Calculated properties

1. 3R-MoS2 (space group R3m), Rh substituting for Mo, 1 in 16: r2SCAN+rVV10 calculated largest eigenvalue gap in the neighborhood of the Fermi level 0.290 eV, calculated electronic gap between occupied and empty levels 0.290 eV
2. SrP₂ (space group P2₁/c), arsenic substituting for phosphorus (As_P) (site 2 of 3), 1 of 24 replaced: HSE06 calculated largest eigenvalue gap in the neighborhood of the Fermi level 1.418 eV, calculated electronic gap between occupied and empty levels 1.418 eV [measured: undoped SrP2 (P21/c): band gap = 1.3 eV (UV-vis spectroscopy)]
3. ZnIn2TiO6 (space group R3), neutral O interstitial, 40-atom cell: r2SCAN+D3(BJ)-ATM calculated largest eigenvalue gap in the neighborhood of the Fermi level 3.008 eV, calculated electronic gap between occupied and empty levels 3.008 eV
4. epsilon-In₂S₃, palladium substituting for indium (Pd_In), 1 of 12 replaced: r2SCAN calculated largest eigenvalue gap in the neighborhood of the Fermi level 0.781 eV, calculated electronic gap between occupied and empty levels 0.000 eV [measured: undoped In2S3 (I41/amd): band gap = 2.12 eV (powder, optical characterisation)]
5. Ga₇PAs₄Sb₂ (space group Imm2), germanium substituting for arsenic (Ge_As) (site 4 of 4), 1 of 8 replaced: r2SCAN+SOC calculated largest eigenvalue gap in the neighborhood of the Fermi level 0.396 eV, calculated electronic gap between occupied and empty levels 0.000 eV
6. CaAl₂S₂Se₂ (space group Cccm), neutral sulfur vacancy (V_S), 56 atoms per supercell: HSE06 calculated largest eigenvalue gap in the neighborhood of the Fermi level 3.079 eV, calculated electronic gap between occupied and empty levels 3.079 eV
7. Pt2SSe3, neutral S vacancy (site 1 of 2) in a sheet, 36-atom cell: HSE06 calculated largest eigenvalue gap in the neighborhood of the Fermi level 0.733 eV, calculated electronic gap between occupied and empty levels 0.733 eV
8. CsK₂InCl₆ (space group R3), fluorine substituting for chlorine (F_Cl) (site 1 of 2), 1 of 18 replaced: HSE06 calculated largest eigenvalue gap in the neighborhood of the Fermi level 5.202 eV, calculated electronic gap between occupied and empty levels 5.202 eV